Simulation summary

We ran PBEsol on Cd4PbS3Te2 [R3m] (on the lattice of Cd4HgS3Te2) and found that its computed band-gap energy is 0.30 eV.

When TaZrCGe [P-6m2, no. 187] (at the lattice parameters of HfZrCGe) is calculated with HSE12s, the computed band-gap energy is 0.00 eV.

When HgSe [C2, no. 5] is calculated with HSE06+D3(BJ), the computed band-gap energy is 1.52 eV. In experiments on HgSe (F-43m), the band gap is 0.0 eV (zero-gap material).

We ran optB88-vdW on Ba2Mg2As2O [I4/mmm] and found that its computed band-gap energy is 0.34 eV.

When ZrPdGa [Cm] is calculated with PBEsol, the computed band-gap energy is 0.00 eV.

We ran vdW-DF3-opt2 on Ba2Sc2P2C [I4/mmm] and found that its computed band-gap energy is 0.00 eV.

We ran optB86b-vdW on Y2ScAlO6 [R-3, no. 148] (at the lattice parameters of La2ScAlO6) and found that its computed band-gap energy is 4.33 eV.

When ZnTe [P6422, no. 181] is calculated with HSE06, the computed band-gap energy is 1.33 eV. Measurements on ZnTe (F-43m) find a band gap of 2.26 eV.

When Y2C3N6 [C2/m, no. 12] is calculated with evGW0@r2SCAN, the computed band-gap energy is 4.35 eV.

We ran DD-r2SCANH on alpha-HgS (-4.5% (10-10) biaxial strain, out-of-plane dimension fixed) and found that its computed band-gap energy is 1.81 eV. In the lab, unstrained HgS (P3221) shows a band gap of 2.0 eV.

We ran vdW-DF2 on La3YC8 [Immm] and found that its computed band-gap energy is 0.00 eV.

When Rb2MgO2 [Ibam] is calculated with HSE06, the computed band-gap energy is 3.91 eV.

We ran HSE06 on BaZnTe2O7 [Ama2, no. 40] (at 2.5 gigapascals) and found that its computed band-gap energy is 3.77 eV.

When Ru2PtAl3 [Cmmm, no. 65] (at 4.5 gigapascals) is calculated with HSE03, the computed band-gap energy is 0.00 eV.

We ran DD-r2SCANH+SOC on Fr5HF4 [I4/m, no. 87] and found that its computed band-gap energy is 5.48 eV.

When NbV2Fe3Ir3Ni3 [P-1, no. 2] is calculated with PBEsol+DMFT, the computed band-gap energy is 0.00 eV.

When HfMo2VC4 [I4/mmm, no. 139] (at the lattice parameters of HfNb2VC4) is calculated with HSE06, the computed band-gap energy is 0.00 eV.

We ran GAM on Zn4SeSPo2 [I-4, no. 82] ([110] axis strained by +3%, remaining dimensions unchanged) (remark: doubtful: the gap is so narrow that the bands may be crossed or inverted) and found that its computed band-gap energy is 0.14 eV.

We ran HSE06 on SrCdZn2Sn [Imm2] and found that its computed band-gap energy is 0.00 eV.

We ran HSE06 on NbAu2Ag [P4/mmm, no. 123] and found that its computed band-gap energy is 0.00 eV.

We ran r²SCAN on Na3As [P63/mmc, no. 194] and found that its computed band-gap energy is 0.68 eV.

We ran HSE03 on Si3C [R3m, no. 160] (at 7.5 gigapascals) and found that its computed band-gap energy is 0.00 eV.

When NbTi4Mo [P3m1, no. 156] is calculated with HSE06, the computed band-gap energy is 0.00 eV.

When Rb2CN2 [C2/m, no. 12] is calculated with HSE06, the computed band-gap energy is 4.17 eV.

When VMoWS4 [Cm] is calculated with HSE06 (remark: not the ground state), the computed band-gap energy is 0.00 eV.

When YHOSe [P21/m] is calculated with HSE06, the computed band-gap energy is 3.07 eV.

When Hf5Ag [P4/mmm, no. 123] is calculated with HISS, the computed band-gap energy is 0.00 eV.

When Zn2SiO4 [Cmmm, no. 65] is calculated with r²SCAN, the computed band-gap energy is 2.61 eV. In the lab, Zn2SiO4 (willemite, R-3) shows a band gap of 5.4 eV.

When ordered CdS0.25Te0.75 [Pmm2, no. 25] is calculated with r2SCAN+D3(BJ)-ATM, the computed band-gap energy is 0.97 eV.

We ran HSE06 on AlBN2 [R3m, no. 160] ([0001] axis strained by +1.5%, remaining dimensions unchanged) and found that its computed band-gap energy is 4.11 eV.

We ran DD-RSH-CAM on CaGa2As2O7 [R32] and found that its computed band-gap energy is 7.01 eV.

When CuAu-I-type MnNi is calculated with HISS, the computed band-gap energy is 0.00 eV. As measured, MnNi (L1_0, P4/mmm) has a band gap of 0 eV (a metal, no gap).